Calculated properties

[MACE-MPA-0 (machine-learned potential)] MnPd2As (Fm-3m, cubic): E_form = -0.24 eV atom⁻¹
[PET-OMat-S (machine-learned potential)] In2GaPAs2 (Immm, orthorhombic), external pressure of 4 GPa: V/N = 20.5 Å³ per atom
[PBEsol] Li2IrO3 (C2/m, monoclinic): E_form = -1.09 eV atom⁻¹
[r2SCAN] ordered KTa0.5Nb0.5O3 (P4mm, tetragonal): V/N = 12.8 Å³ per atom
[SevenNet-l3i5 (machine-learned potential)] HgZnTe2 (P3m1): V/N = 33.2 Å³ per atom
[PBEsol] ordered PbZr0.5Ti0.5O3 (Pmm2, orthorhombic), relaxed from a Pmm2 structure: E_form = -2.47 eV atom⁻¹
[GFN1-xTB (tight binding)] SnSi3CGe3 (Cm, monoclinic), (001) in-plane biaxial strain of +1.5%: E_strained − E_unstrained = 3.748 meV/atom, mean in-plane stress σ_∥ (positive = tensile) = 1.957 GPa
[PBE+U] Rb2Ni4Zn2O7 (P42/mnm): V/N = 13.4 Å³ per atom
[WC] LiLaSb2 (P4/nmm, tetragonal), biaxially strained by -2.25% in the (001) plane, cell otherwise fixed (remark: doubtful): DOS within ~0.2 eV of E_F = 0.169 states/eV per atom
[PET-OMAD-S (machine-learned potential)] Na4AgInH8 (Cmmm, orthorhombic): V/N = 14.3 Å³ per atom
[PBE] Al2AsBi (R3m, rhombohedral): V/N = 28.1 Å³ per atom
[PBEsol] TaMo (Pm-3m, cubic), +3.6% shear, axes [001] and [110] (remark: without LO-TO splitting): highest Γ-point phonon frequency = 235 cm⁻¹
[PBE+D3(BJ)] NaBiO2 (P4mm): electron band mass = 0.31 mₑ
[MACE-MPA-0 (machine-learned potential)] Ba2FeTaO6 (P4/mmm, tetragonal): B_0 = 141 GPa
[PET-OMat-S (machine-learned potential)] FeCoPtNi (Pm, monoclinic): E_form = -0.07 eV atom⁻¹
[MACE-MPA-0 (machine-learned potential)] ordered CuIn0.5Al0.5O2 (P-3m1, trigonal) (remark: without LO-TO splitting): highest Γ-point phonon frequency = 711 cm⁻¹
[PBEsol] ordered In0.5Al0.5Te (R-3m, rhombohedral), +2.4% [11-20] uniaxial strain: V/N = 28.1 Å³ per atom
[PBE] CoPtCu (P3m1) (remark: doubtful: it includes the strain energy of another functional's geometry): E_form = 0.05 eV atom⁻¹
[PBE] Co3NiSi8 (Cmmm, orthorhombic), (001) in-plane biaxial strain of -4.5%: DOS within ~0.4 eV of E_F = 0.257 states/eV per atom
[PBE+D3(BJ)] orthorhombic ZnGeN2 (Pna2_1, orthorhombic), +3% shear, axes [001] and [010]: directionally averaged hole effective mass (harmonic mean) = 0.449 mₑ, E_strained − E_unstrained = 2.667 meV/atom, τ_shear = 2.549 GPa
[AM05] In3Ti2AlO9 (P-3m1): DOS within ~0.4 eV of E_F = 0.174 states/eV per atom
[WC] Cr5NiTe6 (P-3m1): calculated bandgap energy = 0.00 eV
[LDA+U] Zn2MgWO6 (I4/m, tetragonal): softest optical mode frequency at q = 0 (negative if unstable) = -282.8 cm⁻¹
[PBE0] tetragonal SrTiO3 (I4/mcm): calculated minimum vertical band gap = 4.072 eV [experimental value: band gap = 3.2 eV (single crystal, 4.2 K, spectroscopic ellipsometry)]
[EAM (force field)] Fe2Co2PdNi3 (Pmm2, orthorhombic): V/N = 11.7 Å³ per atom
[EAM (force field)] alpha-Ti, (0001) in-plane biaxial strain of -2.4% (remark: without LO-TO splitting): highest Γ-point phonon frequency = 289 cm⁻¹
[PBE] HfV2C2Si (P3m1, trigonal): cell length a = 3.100 angstrom, c-axis lattice parameter = 8.781 angstrom, density ρ = 7.555 g/cm3, average distance from each atom to its closest neighbor = 2.192 angstrom, minimum distance from C to its nearest neighbors = 2.021 angstrom, maximum distance from C to its first-shell neighbors = 2.197 angstrom
[PBE] Hf2ZrO6 (P-3m1, trigonal), external pressure of 10 GPa: V/N = 10.6 Å³ per atom
[PET-OMat-S (machine-learned potential)] ordered Sn1.5Ge0.5C (P6_3mc, hexagonal): B_0 = 74 GPa
[PBE] Ga2AlBAs4 (Pm, monoclinic): average distance from the As site to the atoms in its nearest-neighbour shell = 2.360 angstrom
[PBE] LaYSc2O6 (P-3m1, trigonal): V/N = 14.5 Å³ per atom
[PET-OMAD-S (machine-learned potential)] SiC (P6_3/mmc, hexagonal): energy relative to the R3m phase = 725.2 meV/atom